crystal & space group & system & functional & cell volume per atom [Å3/atom] & observed \\
\hline
Si3Ge & C2/m, #12 & - & GFN1-xTB (tight binding) & 23 & - \\
SrPtWO6 & P312, #149 & - & PBEsol & 14 & - \\
Mo4SnGeC2 & P-6m2, #187 & - & r²SCAN+SOC & 14 & - \\
K3OCl & P4/mbm & - & HSE06 & 27 & - \\
Ti3VAl2C2 & P3m1, #156 & - & PBEsol & 13 & - \\
Hf2Ta2CN3 & P4mm, #99 & - & r2SCAN & 11 & - \\
In2GaBSbP3 & Pmm2, #25 & - & HSE06 & 22 & - \\
CoPt2Pd2 & I4mm, #107 & - & EAM (force field) & 14 & - \\
NiCu2In & P4/mmm, #123 & - & TPSS & 13 & - \\
Cs2CdSnBr6 & Fm-3m, #225 & - & PET-OMat-S (machine-learned potential) & 38 & - \\
LaYTl2S4 & P2/m, #10 & - & r2SCAN & 28 & - \\
RbKSb2S4 & C2, #5 & - & PBEsol & 30 & - \\
Cs2MgI2Cl2 & I4/mmm, #139 & - & SCAN+rVV10 & 36 & - \\
SrAg2SiSSe3 & P1, #1 & - & AM05 & 24 & - \\
CoNiCuSn2 & P3m1, #156 & +1% (11-20) biaxial strain & vdW-DF-cx & 16 & - \\
CdHgS2 & P3m1 & +1.2% biaxial strain in the (0001) plane & LDA & 25 & - \\
InSbSe3 & Cmc21, #36 & +1.5% uniaxial strain parallel to [100] & r²SCAN+D3(BJ) & 27 & - \\
Cs2Rb6TeSe3 & Fmm2, #42 & - & SevenNet-0 (machine-learned potential) & 49 & - \\
TiTe2 & P63mc, #186 & +1.5% (0001) biaxial strain & r²SCAN+D3(BJ) & 28 & unstrained TiTe2 (P-3m1): volume 26.76 Å³/atom (diffraction) \\
HfV2TaC4 & Pmm2, #25 & - & PET-OMAD-S (machine-learned potential) & 10 & - \\
cubic TiS2 & Fd-3m & -1.5% biaxial strain in the (110) plane & GFN1-xTB (tight binding) & 18 & unstrained TiS2 (C2/m): volume 39.12 Å³/atom (diffraction) \\
InGa5B2As8 & R3m, #160 & - & PBEsol & 21 & - \\
Zn3CdSn8 & Pm-3m, #221 & - & vdW-DF3-opt1 & 25 & - \\
MgCa2S3 & Immm, #71 & - & LDA & 20 & - \\